In the lab, MoS2 (2H monolayer, P63/mmc) shows an ionisation energy of 6.02 eV (monolayer, UPS). Calculations on a nanosheet of rhombohedral molybdenum disulfide (1L) with DFT (LDA) yield an E_vac − E_VBM of 6.2 eV.
With HSE06@PBE, we obtain for Ga substituting for In in ordered Al0.75In0.25N (space group P-43m, No. 215) (site fraction 1/4) a calculated width of the largest electronic gap close to EF of 3.761 eV and a calculated electronic gap between occupied and empty levels of 3.761 eV.